Simulation summary

According to GFN1-xTB (tight binding), ordered Sn<sub>0.125</sub>Ge<sub>0.625</sub>Si<sub>0.25</sub> (space group R3m, #160) (P = 4.5 GPa) has a volume per atom of 23.3 Å³/atom.
According to PBE+D3(BJ), ordered Mo<sub>0.75</sub>W<sub>0.25</sub>S<sub>2</sub> (space group Imm2, #44) has a lattice parameter a of 3.150 Å, a lattice constant b of 24.16 Å, a lattice parameter c of 5.456 Å, a theoretical density of 5.823 g/cm^3 and an avg. NN distance r<sub>NN</sub> of 2.400 Å.
At the HSE level, AgCl<sub>2</sub>Cu (space group P3m1, #156) shows a theoretical minimum direct band gap of 2.046 eV.
At the LDA+U level, T-phase BiFeO<sub>3</sub> shows a max. atomic spin moment m<sub>s</sub> of 4.065 μ_B. In the lab, BiFeO3 (rhombohedrally distorted perovskite, R3c) shows an ordered moment of 4.11 μB (single crystal, for Fe).
According to GGA-PBE, rock-salt LaP (space group Fm-3m, #225) (ε<sub>biax</sub> = +1.5% in the (001) plane) has a volume per atom of 28.4 Å³/atom. Experimentally, unstrained LaP (Fm-3m) has a volume of 27.34 Å³/atom (diffraction).
According to revTPSS, O<sub>4</sub>TiW (space group I-4m2, #119) (P = 20 GPa) has a theoretical E<sub>g</sub> of 0.00 eV.
At the WC level, Al<sub>2</sub>Cu (space group P-3m1, #164) (ε<sub>biax</sub> = +2% in the (0001) plane) shows a volume per atom of 14.8 Å³/atom. Experiment gives unstrained Al2Cu (I4/mcm) a volume of 14.96 Å³/atom (diffraction).
At the GGA-PBE level, TbFe4B4 (space group P42/n) shows a volume per atom of 10.2 Å³/atom.
At the r2SCAN+rVV10 level, Bi5Sb3Se12 (space group Pm) (+1.8% shear strain between [100] and [010]) shows a m<sub>e</sub>* of 0.36 m_e.
According to GGA-PBE, ordered Hf<sub>0.5</sub>Ti<sub>0.5</sub>TaN<sub>2</sub> (space group P2/m, #10) (remark: doubtful: it includes the strain energy of another functional's geometry) has an E<sub>f</sub> of -1.27 eV atom⁻¹.
According to GGA-PBEsol, Mo<sub>2</sub>N (space group R-3m, #166) (fixed Ti<sub>2</sub>N cell) has an avg. NN distance r<sub>NN</sub> of 2.140 Å and an average nearest-neighbor distance at the 3-coordinate Mo site of 2.140 Å.
At the r²SCAN level, cubic O<sub>3</sub>SrTi (ε<sub>biax</sub> = +1.5% in the (001) plane) (remark: doubtful) shows a hole effective mass m<sub>h</sub>* harmonically averaged over directions of 1.209 m_e.